ZnCo2O4 [Fd-3m], at 600 K | r2SCAN+U | median mean free path of heat-carrying phonons: 80 nm | median group velocity v$_{g}$ of the heat carriers: 3.8 km/s | κ-weighted median phonon relaxation time: 17 ps
cubic BAs [F-43m] | r2SCAN | elastic constant C$_{11}$: 289 GPa | elastic constant C$_{12}$: 67.1 GPa | elastic constant C$_{44}$: 157 GPa [observed: C11 = 285 GPa (zinc blende, single crystal, surface acoustic waves and picosecond ultrasonics), C12 = 79.5 GPa (cubic, single crystal, 298 K), C44 = 149 GPa (zinc blende, single crystal, 300 K, picosecond ultrasonics with literature bulk modulus)]
LaRuSi [P4/nmm] | r2SCAN | ρ$_{a}$(300 K): 60 μΩ-cm | resistivity ρ$_{c}$ at T = 300 K: 45 μΩ-cm
La$_{3}$(TeO$_{6}$)(BO$_{3}$) [P6$_{3}$, #173], hole carriers | HSE06 + spin-orbit coupling (remark: The holes are so heavy that they may hop rather than move in bands, which the calculation assumes) | Seebeck coefficient S at T = 900 K and doping concentration 1e+18 cm⁻³: 889 μV/K | Seebeck coefficient S at T = 900 K and doping concentration 1e+19 cm⁻³: 691 μV/K | Seebeck coefficient S at T = 900 K and doping concentration 1e+20 cm⁻³: 492 μV/K | Seebeck coefficient S at T = 900 K and doping concentration 1e+21 cm⁻³: 294 μV/K